When Rh4 Si3 Sr1 (space group P4/mmm) is calculated with DFT (r2SCAN), the shear modulus is 66.0 GPa, the Young's modulus is 163 GPa, the Poisson ratio is 0.24, the density is 7.29 g/cm³, the hydrostatic bulk modulus is 94.1 GPa and the universal anisotropy index is 0.93.
We ran DFT (r2SCAN) on Cu2 Hf1 Ti3 (space group P4mm) and found that its colour CIELAB (L*) is 82, its colour CIELAB (a*) is -3, its colour CIELAB (b*) is 2 and its colour CIELAB (C*) is 3.
We ran r2SCAN+rVV10 on Br6 Cs1 Ge1 Tb1 (space group P312) and found that its distance to the next valence band is 0.94 eV.
When P1 Pt5 Zr1 (space group P4/mmm) is calculated with DFT (r2SCAN), the interband ε2 (0.5 eV) is 24, the interband ε2 (0.75 eV) is 26, the interband ε2 (1 eV) is 29, the interband ε2 (1.25 eV) is 29, the interband ε2 (1.5 eV) is 26 and the interband ε2 (2 eV) is 28.
When Ba1 H6 Na1 Rh1 (space group F-43m) is calculated with r2SCAN shifted to the HSE06 gap, the refractive index at long wavelengths is 1.92, the electronic permittivity is 3.68, the refractive index at 589 nm is 1.97, the Abbe number is 24, the onset of direct absorption at 1 per μm is 4.57 eV and the calculated onset above band gap is 0.20 eV.
When Au1 Mg2 Sr1 (space group Cmcm) is calculated with DFT (r2SCAN), the mean Bader basin volume (Sr) is 22.2 Å³, the mean Bader basin volume (Mg) is 15.9 Å³ and the mean Bader basin volume (Au) is 50.6 Å³.
We ran DFT (r2SCAN) on YAB (yttrium aluminium borate) (space group R32) and found that its volume is 9.0 Å³ per atom. Measurements on it find a volume of 9.03 Å³/atom (diffraction).
When Ag1 O6 W1 Zn2 (space group P21/c) is calculated with DFT (r2SCAN), the net moment is 0.00 μB per atom.
When D03 TbMg3 is calculated with DFT (r2SCAN), the wavelength (dip in reflectance) is 440 nm and the reflectance (dip in reflectance) is 48 %.
When the 193Ir nuclear gamma resonance (NGR) spectrum of Au1 Ge4 Ir3 Sr2 (space group P-4m2) is calculated with DFT (r2SCAN), the mean isomer shift against Ir metal is 0.38 mm/s.
When C30H28N2NiS4 (space group P-1) is calculated with hybrid DFT (HSE06), the calculated band gap is 3.61 eV.
We ran DFT (r2SCAN) on Bi1 Mg2 O4 (space group C2/m) and found that its colour CIELAB (L*) is 45, its colour CIELAB (a*) is -7, its colour CIELAB (b*) is -1 and its colour CIELAB (C*) is 7.
We ran r2SCAN+rVV10 shifted to the HSE06 gap on Gd1 Rb2 S4 Y1 (space group P-3m1) and found that its refractive index at 589 nm (across c) is 2.29 and its refractive index at 589 nm (along c) is 2.19.
We ran DFT (r2SCAN) on As1 Ru1 Sc1 (space group P-62m) and found that its electrons per atom (filled shells, As 4p) is 3.7 and its band centre from the Fermi level (filled shells, As 4p) is -4.58 eV.
We ran DFT (r2SCAN) on BaRuGe3 (space group I4mm) and found that its states at the Fermi level per eV per atom of its element (Ba 5d) is 0.43, its states at the Fermi level per eV per atom of its element (Ru 4d) is 0.91, its states at the Fermi level per eV per atom of its element (Ge 4s) is 0.049 and its states at the Fermi level per eV per atom of its element (Ge 4p) is 0.37.
We ran r2SCAN+rVV10 on C14H10CdN12S2 (space group P21/c) and found that its bulk over shear modulus is 2.40, its longitudinal sound speed is 3.66 km/s, its transverse sound speed is 1.90 km/s, its mean sound speed is 2.12 km/s, its Debye temperature is 281 K and its minimum lattice thermal conductivity is 0.82 W/(m K).
We ran DFT (r2SCAN) on FrY(SeO4)2 (space group P-3) and found that its electrons per atom (filled shells, Y 4d) is 1.1, its band centre from the valence band top (filled shells, Y 4d) is -3.01 eV, its electrons per atom (filled shells, Se 4p) is 1.4, its band centre from the valence band top (filled shells, Se 4p) is -5.01 eV, its electrons per atom (filled shells, O 2p) is 4.9 and its band centre from the valence band top (filled shells, O 2p) is -1.81 eV.
We ran DFT (r2SCAN) on Y4PtIn (space group F-43m) and found that its interband ε2 (3 eV) is 9.3 and its interband ε2 (5 eV) is 7.5.
When C7H10N2O6 (space group P21) is calculated with r2SCAN+rVV10, the hole mass (along b) is 6.0 m_e and the hole mass (along a) is 9.5 m_e.
When O6 Sn1 Sr2 Ti1 (space group Fm-3m) is calculated with DFT (r2SCAN), the highest NQR line (O) is 1.01 MHz.
We ran DFT (r2SCAN) on rock-salt dysprosium monoselenide (remark: metallic, and in good metals electrons carry most of the heat) and found that its bulk over shear modulus is 2.51, its longitudinal sound speed is 4.01 km/s, its transverse sound speed is 2.05 km/s, its mean sound speed is 2.29 km/s, its Debye temperature is 238 K and its minimum lattice thermal conductivity is 0.55 W/(m K).
We ran hybrid DFT (HSE06) on Cs2Ni(SO4)2·6H2O (space group P21/c) and found that its calculated band gap is 6.36 eV.
When Al1 C1 Ga1 Sc2 (space group P4/mmm) is calculated with DFT (r2SCAN), the colour CIELAB (L*) is 77, the colour CIELAB (a*) is 1, the colour CIELAB (b*) is 2 and the colour CIELAB (C*) is 2.
When Cu2Au3Ge (space group P4/mmm) is calculated with DFT (r2SCAN), the energy of formation is 0.06 eV per atom.
When C13H9CoNO5 (space group C2/c) is calculated with r2SCAN+rVV10, the magnetisation is 0.11 T.
When Ta5W6Mo (space group Immm) is calculated with DFT (r2SCAN), the elastic constant (C11) is 382 GPa, the elastic constant (C12) is 188 GPa, the elastic constant (C13) is 220 GPa, the elastic constant (C22) is 415 GPa, the elastic constant (C23) is 190 GPa and the elastic constant (C33) is 383 GPa.
When Cl1 K1 O3 Pu1 (space group Cmcm) is calculated with r2SCAN+U, the electrons per atom (filled shells, K 3p) is 6.0, the band centre from the valence band top (filled shells, K 3p) is -11.86 eV, the electrons per atom (filled shells, Pu 6d) is 1.6, the band centre from the valence band top (filled shells, Pu 6d) is -3.55 eV, the electrons per atom (filled shells, Pu 5f) is 4.8 and the band centre from the valence band top (filled shells, Pu 5f) is -2.02 eV.
When Ga2 Ir3 Nb1 (space group P4/mmm) is calculated with DFT (r2SCAN), the electrons per atom (filled shells, Ga 4p) is 2.2 and the band centre from the Fermi level (filled shells, Ga 4p) is -5.17 eV.
We ran r2SCAN+U+rVV10 on Cu2 Mo1 O7 Se1 (space group P21/c) and found that its nearest neighbours (Se–O) is 1.70 Å, its nearest neighbours (Mo–O) is 1.73 Å and its nearest neighbours (Cu–O) is 1.92 Å.
We ran r2SCAN+U on F7 K1 Mn2 Rb2 (space group I4/mmm) and found that its elastic constant (C11) is 99.0 GPa, its elastic constant (C12) is 29.8 GPa, its elastic constant (C13) is 30.0 GPa, its elastic constant (C33) is 88.6 GPa, its elastic constant (C44) is 15.8 GPa and its elastic constant (C66) is 23.4 GPa.
We ran r2SCAN+U on Ce1 H1 O5 S1 (space group P21/c) and found that its magnetisation is 0.12 T.
When CrPd14Bi (space group P4/mmm) is calculated with DFT (r2SCAN), the volume is 15.4 Å³ per atom.